Computed values

We ran r2SCAN meta-GGA on VSe in P63/mmc (remark: without scattering by spins) and found that its κ<sub>L</sub> along a at 300 K (BTE, r2SCAN) is 15.30 W m⁻¹ K⁻¹, its lattice thermal cond. κ<sub>latt</sub> ∥ b (T = 300 K, r2SCAN, Boltzmann eq.) is 15.30 W m⁻¹ K⁻¹, its lattice thermal conductivity along [001] at 300 K obtained by solving the BTE with r2SCAN force constants is 23.92 W m⁻¹ K⁻¹, its isotopically pure average lattice thermal conductivity at 300 K (r2SCAN, BTE) is 19.29 W m⁻¹ K⁻¹ and its highest principal lattice thermal conductivity (LTC) at 300 K from an r2SCAN phonon BTE calculation is 23.92 W m⁻¹ K⁻¹.

We ran r2SCAN meta-GGA on Sr<sub>2</sub>Cs<sub>2</sub>SbAsO<sub>6</sub> in P-3, trigonal and found that its κ<sub>L</sub> along a at 300 K (BTE, r2SCAN) is 1.61 W m⁻¹ K⁻¹, its lattice thermal cond. κ<sub>latt</sub> ∥ b (T = 300 K, r2SCAN, Boltzmann eq.) is 1.61 W m⁻¹ K⁻¹, its lattice thermal conductivity along [001] at 300 K obtained by solving the BTE with r2SCAN force constants is 0.46 W m⁻¹ K⁻¹, its Λ<sub>50</sub> at 300 K (phonon BTE, r2SCAN) is 18.9 nm, its isotopically pure average lattice thermal conductivity at 300 K (r2SCAN, BTE) is 1.23 W m⁻¹ K⁻¹ and its 4ph scattering rate Γ<sub>4ph</sub> normalised by the total rate for heat-carrying modes at 300 K (BTE with r2SCAN force constants) is 11.1 %.

We ran r2SCAN meta-GGA on β-BeO and found that its κ<sub>L</sub> along a at 300 K (BTE, r2SCAN) is 159.85 W m⁻¹ K⁻¹, its lattice thermal cond. κ<sub>latt</sub> ∥ b (T = 300 K, r2SCAN, Boltzmann eq.) is 159.85 W m⁻¹ K⁻¹, its lattice thermal conductivity along [001] at 300 K obtained by solving the BTE with r2SCAN force constants is 300.39 W m⁻¹ K⁻¹, its Λ<sub>50</sub> at 300 K (phonon BTE, r2SCAN) is 106.2 nm, its isotopically pure average lattice thermal conductivity at 300 K (r2SCAN, BTE) is 208.38 W m⁻¹ K⁻¹ and its 4ph scattering rate Γ<sub>4ph</sub> normalised by the total rate for heat-carrying modes at 300 K (BTE with r2SCAN force constants) is 4.2 %. Experiment gives BeO (bromellite, P63mc) a thermal conductivity of 370 W/(m K) (in the basal plane). Experiment gives BeO (wurtzite, P63mc) a thermal conductivity of 250 W/(m K) (ceramic).

We ran r2SCAN meta-GGA on IrY<sub>6</sub>O<sub>12</sub> in R-3, rhombohedral (remark: without scattering by spins) and found that its κ<sub>L</sub> along a at 300 K (BTE, r2SCAN) is 5.06 W m⁻¹ K⁻¹, its lattice thermal cond. κ<sub>latt</sub> ∥ b (T = 300 K, r2SCAN, Boltzmann eq.) is 5.06 W m⁻¹ K⁻¹, its lattice thermal conductivity along [001] at 300 K obtained by solving the BTE with r2SCAN force constants is 6.36 W m⁻¹ K⁻¹, its isotopically pure average lattice thermal conductivity at 300 K (r2SCAN, BTE) is 5.49 W m⁻¹ K⁻¹ and its highest principal lattice thermal conductivity (LTC) at 300 K from an r2SCAN phonon BTE calculation is 6.36 W m⁻¹ K⁻¹.

When Cs<sub>5</sub>SiBiAs<sub>2</sub> in Pnma, orthorhombic is calculated with r2SCAN meta-GGA, the κ<sub>L</sub> along a at 300 K (BTE, r2SCAN) is 0.18 W m⁻¹ K⁻¹, the lattice thermal cond. κ<sub>latt</sub> ∥ b (T = 300 K, r2SCAN, Boltzmann eq.) is 0.29 W m⁻¹ K⁻¹, the lattice thermal conductivity along [001] at 300 K obtained by solving the BTE with r2SCAN force constants is 0.17 W m⁻¹ K⁻¹, the Λ<sub>50</sub> at 300 K (phonon BTE, r2SCAN) is 3.2 nm, the isotopically pure average lattice thermal conductivity at 300 K (r2SCAN, BTE) is 0.22 W m⁻¹ K⁻¹ and the 4ph scattering rate Γ<sub>4ph</sub> normalised by the total rate for heat-carrying modes at 300 K (BTE with r2SCAN force constants) is 17.6 %.

When WAl<sub>2</sub>SiON<sub>4</sub> in P3m1, trigonal is calculated with r2SCAN+rVV10, the κ<sub>L</sub> along a at 300 K (BTE, r2SCAN) is 178.83 W m⁻¹ K⁻¹, the lattice thermal cond. κ<sub>latt</sub> ∥ b (T = 300 K, r2SCAN, Boltzmann eq.) is 178.83 W m⁻¹ K⁻¹, the lattice thermal conductivity along [001] at 300 K obtained by solving the BTE with r2SCAN force constants is 4.35 W m⁻¹ K⁻¹, the Λ<sub>50</sub> at 300 K (phonon BTE, r2SCAN) is 127.9 nm, the isotopically pure average lattice thermal conductivity at 300 K (r2SCAN, BTE) is 125.50 W m⁻¹ K⁻¹ and the 4ph scattering rate Γ<sub>4ph</sub> normalised by the total rate for heat-carrying modes at 300 K (BTE with r2SCAN force constants) is 1.3 %.

When ordered Mg<sub>0.25</sub>Cd<sub>0.5</sub>Zn<sub>0.25</sub>O in Imma, orthorhombic is calculated with r2SCAN meta-GGA, the κ<sub>L</sub> along a at 300 K (BTE, r2SCAN) is 5.26 W m⁻¹ K⁻¹, the lattice thermal cond. κ<sub>latt</sub> ∥ b (T = 300 K, r2SCAN, Boltzmann eq.) is 5.00 W m⁻¹ K⁻¹, the lattice thermal conductivity along [001] at 300 K obtained by solving the BTE with r2SCAN force constants is 4.76 W m⁻¹ K⁻¹, the Λ<sub>50</sub> at 300 K (phonon BTE, r2SCAN) is 41.1 nm, the isotopically pure average lattice thermal conductivity at 300 K (r2SCAN, BTE) is 5.04 W m⁻¹ K⁻¹ and the 4ph scattering rate Γ<sub>4ph</sub> normalised by the total rate for heat-carrying modes at 300 K (BTE with r2SCAN force constants) is 11.1 %.

When MgCs<sub>2</sub>GeTe<sub>4</sub> in C2, monoclinic is calculated with r2SCAN+rVV10, the κ<sub>L</sub> along a at 300 K (BTE, r2SCAN) is 0.38 W m⁻¹ K⁻¹, the lattice thermal cond. κ<sub>latt</sub> ∥ b (T = 300 K, r2SCAN, Boltzmann eq.) is 0.35 W m⁻¹ K⁻¹, the lattice thermal conductivity along [001] at 300 K obtained by solving the BTE with r2SCAN force constants is 0.59 W m⁻¹ K⁻¹, the Λ<sub>50</sub> at 300 K (phonon BTE, r2SCAN) is 7.4 nm, the isotopically pure average lattice thermal conductivity at 300 K (r2SCAN, BTE) is 0.44 W m⁻¹ K⁻¹ and the 4ph scattering rate Γ<sub>4ph</sub> normalised by the total rate for heat-carrying modes at 300 K (BTE with r2SCAN force constants) is 16.3 %.

When GaBeBO<sub>4</sub> in R-3, rhombohedral is calculated with r2SCAN meta-GGA, the κ<sub>L</sub> along a at 300 K (BTE, r2SCAN) is 11.81 W m⁻¹ K⁻¹, the lattice thermal cond. κ<sub>latt</sub> ∥ b (T = 300 K, r2SCAN, Boltzmann eq.) is 11.81 W m⁻¹ K⁻¹, the lattice thermal conductivity along [001] at 300 K obtained by solving the BTE with r2SCAN force constants is 17.52 W m⁻¹ K⁻¹, the Λ<sub>50</sub> at 300 K (phonon BTE, r2SCAN) is 120.4 nm, the isotopically pure average lattice thermal conductivity at 300 K (r2SCAN, BTE) is 13.87 W m⁻¹ K⁻¹ and the 4ph scattering rate Γ<sub>4ph</sub> normalised by the total rate for heat-carrying modes at 300 K (BTE with r2SCAN force constants) is 2.8 %.

When gamma-Y<sub>2</sub>Si<sub>2</sub>O<sub>7</sub> in P2<sub>1</sub>/c, monoclinic is calculated with r2SCAN meta-GGA, the κ<sub>L</sub> along a at 300 K (BTE, r2SCAN) is 5.61 W m⁻¹ K⁻¹, the lattice thermal cond. κ<sub>latt</sub> ∥ b (T = 300 K, r2SCAN, Boltzmann eq.) is 5.71 W m⁻¹ K⁻¹, the lattice thermal conductivity along [001] at 300 K obtained by solving the BTE with r2SCAN force constants is 6.18 W m⁻¹ K⁻¹, the Λ<sub>50</sub> at 300 K (phonon BTE, r2SCAN) is 36.3 nm, the isotopically pure average lattice thermal conductivity at 300 K (r2SCAN, BTE) is 5.88 W m⁻¹ K⁻¹ and the 4ph scattering rate Γ<sub>4ph</sub> normalised by the total rate for heat-carrying modes at 300 K (BTE with r2SCAN force constants) is 12.6 %. In the lab, Y2Si2O7 (C2/m) shows a thermal conductivity of 6.3 W/(m K) (polycrystal, 295 K, steady-state thermoreflectance).

We ran r2SCAN meta-GGA on Au<sub>3</sub>Zn<sub>2</sub>CuSi<sub>2</sub>Te<sub>8</sub> in P2, monoclinic and found that its κ<sub>L</sub> along a at 300 K (BTE, r2SCAN) is 0.34 W m⁻¹ K⁻¹, its lattice thermal cond. κ<sub>latt</sub> ∥ b (T = 300 K, r2SCAN, Boltzmann eq.) is 0.95 W m⁻¹ K⁻¹, its lattice thermal conductivity along [001] at 300 K obtained by solving the BTE with r2SCAN force constants is 0.53 W m⁻¹ K⁻¹, its Λ<sub>50</sub> at 300 K (phonon BTE, r2SCAN) is 11.5 nm, its isotopically pure average lattice thermal conductivity at 300 K (r2SCAN, BTE) is 0.61 W m⁻¹ K⁻¹ and its 4ph scattering rate Γ<sub>4ph</sub> normalised by the total rate for heat-carrying modes at 300 K (BTE with r2SCAN force constants) is 13.3 %.

When ordered In<sub>0.25</sub>Al<sub>0.75</sub>As in Pmn2<sub>1</sub>, orthorhombic is calculated with r2SCAN+rVV10, the κ<sub>L</sub> along a at 300 K (BTE, r2SCAN) is 25.51 W m⁻¹ K⁻¹, the lattice thermal cond. κ<sub>latt</sub> ∥ b (T = 300 K, r2SCAN, Boltzmann eq.) is 21.61 W m⁻¹ K⁻¹, the lattice thermal conductivity along [001] at 300 K obtained by solving the BTE with r2SCAN force constants is 24.30 W m⁻¹ K⁻¹, the Λ<sub>50</sub> at 300 K (phonon BTE, r2SCAN) is 369.1 nm, the isotopically pure average lattice thermal conductivity at 300 K (r2SCAN, BTE) is 23.87 W m⁻¹ K⁻¹ and the 4ph scattering rate Γ<sub>4ph</sub> normalised by the total rate for heat-carrying modes at 300 K (BTE with r2SCAN force constants) is 12.0 %.

We ran r2SCAN meta-GGA on ordered Mg<sub>2.5</sub>Zn<sub>0.5</sub>Sb<sub>2</sub> in Pm, monoclinic and found that its κ<sub>L</sub> along a at 300 K (BTE, r2SCAN) is 0.87 W m⁻¹ K⁻¹, its lattice thermal cond. κ<sub>latt</sub> ∥ b (T = 300 K, r2SCAN, Boltzmann eq.) is 1.23 W m⁻¹ K⁻¹, its lattice thermal conductivity along [001] at 300 K obtained by solving the BTE with r2SCAN force constants is 0.76 W m⁻¹ K⁻¹, its Λ<sub>50</sub> at 300 K (phonon BTE, r2SCAN) is 6.1 nm, its isotopically pure average lattice thermal conductivity at 300 K (r2SCAN, BTE) is 0.96 W m⁻¹ K⁻¹ and its 4ph scattering rate Γ<sub>4ph</sub> normalised by the total rate for heat-carrying modes at 300 K (BTE with r2SCAN force constants) is 15.1 %.

When SnBeP<sub>2</sub> in Pna2<sub>1</sub>, orthorhombic is calculated with r2SCAN meta-GGA, the κ<sub>L</sub> along a at 300 K (BTE, r2SCAN) is 31.48 W m⁻¹ K⁻¹, the lattice thermal cond. κ<sub>latt</sub> ∥ b (T = 300 K, r2SCAN, Boltzmann eq.) is 32.74 W m⁻¹ K⁻¹, the lattice thermal conductivity along [001] at 300 K obtained by solving the BTE with r2SCAN force constants is 31.22 W m⁻¹ K⁻¹, the Λ<sub>50</sub> at 300 K (phonon BTE, r2SCAN) is 448.6 nm, the isotopically pure average lattice thermal conductivity at 300 K (r2SCAN, BTE) is 36.65 W m⁻¹ K⁻¹ and the 4ph scattering rate Γ<sub>4ph</sub> normalised by the total rate for heat-carrying modes at 300 K (BTE with r2SCAN force constants) is 6.6 %.

We ran r2SCAN meta-GGA on GaN in P4<sub>2</sub>/mnm, tetragonal and found that its κ<sub>L</sub> along a at 300 K (BTE, r2SCAN) is 134.07 W m⁻¹ K⁻¹, its lattice thermal cond. κ<sub>latt</sub> ∥ b (T = 300 K, r2SCAN, Boltzmann eq.) is 134.07 W m⁻¹ K⁻¹, its lattice thermal conductivity along [001] at 300 K obtained by solving the BTE with r2SCAN force constants is 183.10 W m⁻¹ K⁻¹, its Λ<sub>50</sub> at 300 K (phonon BTE, r2SCAN) is 689.5 nm, its isotopically pure average lattice thermal conductivity at 300 K (r2SCAN, BTE) is 161.74 W m⁻¹ K⁻¹ and its 4ph scattering rate Γ<sub>4ph</sub> normalised by the total rate for heat-carrying modes at 300 K (BTE with r2SCAN force constants) is 4.8 %. Experimentally, GaN (P63mc) has a thermal conductivity of 200 W/(m K) (single crystal, 1e+18 carriers per cm³, in the basal plane, 298 K, n-type, laser flash) and a thermal conductivity of 200 W/(m K) (along c).

We ran r2SCAN+rVV10 on ZnSb<sub>2</sub> in I4<sub>1</sub>22, tetragonal (remark: without scattering by electrons) and found that its κ<sub>L</sub> along a at 300 K (BTE, r2SCAN) is 1.96 W m⁻¹ K⁻¹, its lattice thermal cond. κ<sub>latt</sub> ∥ b (T = 300 K, r2SCAN, Boltzmann eq.) is 1.96 W m⁻¹ K⁻¹, its lattice thermal conductivity along [001] at 300 K obtained by solving the BTE with r2SCAN force constants is 2.67 W m⁻¹ K⁻¹, its isotopically pure average lattice thermal conductivity at 300 K (r2SCAN, BTE) is 2.21 W m⁻¹ K⁻¹ and its highest principal lattice thermal conductivity (LTC) at 300 K from an r2SCAN phonon BTE calculation is 2.67 W m⁻¹ K⁻¹.

We ran r2SCAN meta-GGA on Lu<sub>2</sub>CaO<sub>4</sub> in Pnma, orthorhombic and found that its κ<sub>L</sub> along a at 300 K (BTE, r2SCAN) is 2.01 W m⁻¹ K⁻¹, its lattice thermal cond. κ<sub>latt</sub> ∥ b (T = 300 K, r2SCAN, Boltzmann eq.) is 5.08 W m⁻¹ K⁻¹, its lattice thermal conductivity along [001] at 300 K obtained by solving the BTE with r2SCAN force constants is 2.00 W m⁻¹ K⁻¹, its Λ<sub>50</sub> at 300 K (phonon BTE, r2SCAN) is 12.9 nm, its isotopically pure average lattice thermal conductivity at 300 K (r2SCAN, BTE) is 3.04 W m⁻¹ K⁻¹ and its 4ph scattering rate Γ<sub>4ph</sub> normalised by the total rate for heat-carrying modes at 300 K (BTE with r2SCAN force constants) is 14.5 %.

We ran r2SCAN+rVV10 on Be<sub>7</sub>Zn<sub>2</sub>HgTe<sub>10</sub> in C2, monoclinic and found that its κ<sub>L</sub> along a at 300 K (BTE, r2SCAN) is 7.25 W m⁻¹ K⁻¹, its lattice thermal cond. κ<sub>latt</sub> ∥ b (T = 300 K, r2SCAN, Boltzmann eq.) is 7.35 W m⁻¹ K⁻¹, its lattice thermal conductivity along [001] at 300 K obtained by solving the BTE with r2SCAN force constants is 6.76 W m⁻¹ K⁻¹, its Λ<sub>50</sub> at 300 K (phonon BTE, r2SCAN) is 215.8 nm, its isotopically pure average lattice thermal conductivity at 300 K (r2SCAN, BTE) is 7.41 W m⁻¹ K⁻¹ and its 4ph scattering rate Γ<sub>4ph</sub> normalised by the total rate for heat-carrying modes at 300 K (BTE with r2SCAN force constants) is 7.8 %.

We ran r2SCAN meta-GGA on MoLu<sub>2</sub>O<sub>6</sub> in C2/c, monoclinic and found that its κ<sub>L</sub> along a at 300 K (BTE, r2SCAN) is 2.42 W m⁻¹ K⁻¹, its lattice thermal cond. κ<sub>latt</sub> ∥ b (T = 300 K, r2SCAN, Boltzmann eq.) is 2.21 W m⁻¹ K⁻¹, its lattice thermal conductivity along [001] at 300 K obtained by solving the BTE with r2SCAN force constants is 3.03 W m⁻¹ K⁻¹, its Λ<sub>50</sub> at 300 K (phonon BTE, r2SCAN) is 18.5 nm, its isotopically pure average lattice thermal conductivity at 300 K (r2SCAN, BTE) is 2.60 W m⁻¹ K⁻¹ and its 4ph scattering rate Γ<sub>4ph</sub> normalised by the total rate for heat-carrying modes at 300 K (BTE with r2SCAN force constants) is 6.2 %.

When Be4B6O12S in P63mc is calculated with r2SCAN meta-GGA, the κ<sub>L</sub> along a at 300 K (BTE, r2SCAN) is 16.96 W m⁻¹ K⁻¹, the lattice thermal cond. κ<sub>latt</sub> ∥ b (T = 300 K, r2SCAN, Boltzmann eq.) is 16.96 W m⁻¹ K⁻¹, the lattice thermal conductivity along [001] at 300 K obtained by solving the BTE with r2SCAN force constants is 45.85 W m⁻¹ K⁻¹, the Λ<sub>50</sub> at 300 K (phonon BTE, r2SCAN) is 204.7 nm, the isotopically pure average lattice thermal conductivity at 300 K (r2SCAN, BTE) is 26.85 W m⁻¹ K⁻¹ and the 4ph scattering rate Γ<sub>4ph</sub> normalised by the total rate for heat-carrying modes at 300 K (BTE with r2SCAN force constants) is 4.0 %.

We ran r2SCAN meta-GGA on AgCd2AlS4 in I-42m and found that its κ<sub>L</sub> along a at 300 K (BTE, r2SCAN) is 2.29 W m⁻¹ K⁻¹, its lattice thermal cond. κ<sub>latt</sub> ∥ b (T = 300 K, r2SCAN, Boltzmann eq.) is 2.29 W m⁻¹ K⁻¹, its lattice thermal conductivity along [001] at 300 K obtained by solving the BTE with r2SCAN force constants is 2.11 W m⁻¹ K⁻¹, its Λ<sub>50</sub> at 300 K (phonon BTE, r2SCAN) is 82.7 nm, its isotopically pure average lattice thermal conductivity at 300 K (r2SCAN, BTE) is 2.24 W m⁻¹ K⁻¹ and its 4ph scattering rate Γ<sub>4ph</sub> normalised by the total rate for heat-carrying modes at 300 K (BTE with r2SCAN force constants) is 28.1 %.

When AlGdO<sub>3</sub> perovskite in Pnma, orthorhombic is calculated with r2SCAN meta-GGA (remark: without scattering by spins), the κ<sub>L</sub> along a at 300 K (BTE, r2SCAN) is 8.64 W m⁻¹ K⁻¹, the lattice thermal cond. κ<sub>latt</sub> ∥ b (T = 300 K, r2SCAN, Boltzmann eq.) is 9.99 W m⁻¹ K⁻¹, the lattice thermal conductivity along [001] at 300 K obtained by solving the BTE with r2SCAN force constants is 11.08 W m⁻¹ K⁻¹, the isotopically pure average lattice thermal conductivity at 300 K (r2SCAN, BTE) is 9.98 W m⁻¹ K⁻¹ and the highest principal lattice thermal conductivity (LTC) at 300 K from an r2SCAN phonon BTE calculation is 11.08 W m⁻¹ K⁻¹.

When BeSiS3 in Pmna is calculated with r2SCAN meta-GGA, the κ<sub>L</sub> along a at 300 K (BTE, r2SCAN) is 11.51 W m⁻¹ K⁻¹, the lattice thermal cond. κ<sub>latt</sub> ∥ b (T = 300 K, r2SCAN, Boltzmann eq.) is 7.85 W m⁻¹ K⁻¹, the lattice thermal conductivity along [001] at 300 K obtained by solving the BTE with r2SCAN force constants is 8.32 W m⁻¹ K⁻¹, the Λ<sub>50</sub> at 300 K (phonon BTE, r2SCAN) is 68.5 nm, the isotopically pure average lattice thermal conductivity at 300 K (r2SCAN, BTE) is 9.43 W m⁻¹ K⁻¹ and the 4ph scattering rate Γ<sub>4ph</sub> normalised by the total rate for heat-carrying modes at 300 K (BTE with r2SCAN force constants) is 8.7 %.

When ordered In<sub>0.25</sub>Ga<sub>0.75</sub>S in P3m1, trigonal is calculated with r2SCAN+rVV10, the κ<sub>L</sub> along a at 300 K (BTE, r2SCAN) is 26.19 W m⁻¹ K⁻¹, the lattice thermal cond. κ<sub>latt</sub> ∥ b (T = 300 K, r2SCAN, Boltzmann eq.) is 26.19 W m⁻¹ K⁻¹, the lattice thermal conductivity along [001] at 300 K obtained by solving the BTE with r2SCAN force constants is 1.27 W m⁻¹ K⁻¹, the Λ<sub>50</sub> at 300 K (phonon BTE, r2SCAN) is 96.1 nm, the isotopically pure average lattice thermal conductivity at 300 K (r2SCAN, BTE) is 18.73 W m⁻¹ K⁻¹ and the 4ph scattering rate Γ<sub>4ph</sub> normalised by the total rate for heat-carrying modes at 300 K (BTE with r2SCAN force constants) is 12.0 %.